First-principles data

CuAg2Pd intermetallic in I4/mmm by PET-MAD-S 1.6 (machine-learned potential) → min. optical phonon freq. at Γ (imag. as negative) 118.9 cm⁻¹
PbSnSSe in P2/m by r2SCAN meta-GGA (remark: without LO-TO splitting) → top zone-centre optical mode 204 cm⁻¹
TaAlRu4 in F-43m by MACE-MPA-0 (machine-learned potential) (remark: without LO-TO splitting) → top zone-centre optical mode 278 cm⁻¹
AlGeTe in R-3m by rev-vdW-DF2 → electron band mass 0.05 mₑ
Hf2IrCu intermetallic in Fm-3m, on the lattice of Hf2FeCu by HSE06 hybrid DFT → electronic density of states near the Fermi level (within about 0.2 eV) 0.420 states/eV per atom, average vF 3.947 10⁵ m/s
AgTl3As2Se2 in P-4m2 by HSE06 hybrid DFT → calculated E_gap 0.00 eV
HgSc2Se2Te2 in C2 by DD-r2SCANH → calculated E_gap 2.00 eV
Ir2CuSn intermetallic in Fm-3m by HSE06 hybrid DFT → min. optical phonon freq. at Γ (imag. as negative) 137.6 cm⁻¹
SrCaAuBi intermetallic in F-43m by DFT (PBEsol) → K0 44 GPa
MgZrCuAg intermetallic in F-43m by r2SCAN meta-GGA → C44 57.11 GPa, Poisson's ratio (Voigt–Reuss–Hill average) 0.324, longitudinal acoustic velocity (polycrystalline average) 4.840 km s⁻¹, transverse acoustic velocity vT in polycrystalline form 2.470 km s⁻¹, Debye temperature from elastic wave velocities 317.2 K
CoTe2 (cobalt telluride) in Pa-3 by vdW-DF-cx → calculated E_gap 0.00 eV; vs experimental value: CoTe2 (Pnnm): band gap = 0 eV (a metal, no gap)
Cu2GeS2Se in Imm2, -1% biaxial strain in the (001) plane by HISS → volume per atom 19.3 A^3/atom
Cu2FeSiS4 in I-42m by SevenNet-l3i5 (machine-learned potential) (remark: not the ground state) → K0 80 GPa
ScLu3Zr2 intermetallic in P-62m by r2SCAN meta-GGA → electronic density of states near the Fermi level (within about 0.2 eV) 1.379 states/eV per atom
RhNiSb (rhodium nickel antimonide) in P4/nmm by DFT (PBEsol) → K0 186 GPa
ZrAuGa intermetallic in F-43m by r2SCAN-L → calculated minimum direct energy gap 0.714 eV
Mg3Cu4Al intermetallic in P4/mmm by DFT (PBEsol) (remark: without LO-TO splitting) → top zone-centre optical mode 288 cm⁻¹
BaMg2As2 (barium magnesium arsenide) in I4/mmm, on the lattice of BaMg2P2 by Hartree-Fock → calculated E_gap 6.04 eV
WVSi2C4 in P3m1 by r2SCAN meta-GGA → volumetric mass density 6.276 g/cm³, average nearest-neighbor distance 1.912 angstrom, length of lattice vector a 3.096 angstrom, c lattice constant 10.81 angstrom, average distance from the V site to its 4 nearest neighbors 1.953 angstrom
BaAs3 (barium arsenide) in C2/m, +1.6% biaxial strain in the (001) plane, other dimensions held by r2SCAN meta-GGA (remark: without LO-TO splitting) → top zone-centre optical mode 247 cm⁻¹
LaBiO2Br2 in P4mm by r2SCAN meta-GGA → volume per atom 21.7 A^3/atom
Al3GaS3Se3 in R3 by r2SCAN meta-GGA → Debye temperature from elastic wave velocities 409.3 K
Cs4AuAgAs2 (cesium gold silver arsenide) in C2/m by r2SCAN+D3(BJ)-ATM → reciprocal of the direction-averaged inverse hole effective mass 1.106 mₑ
LaYAgCu intermetallic in P4mm by DFT-LDA → calculated E_gap 0.00 eV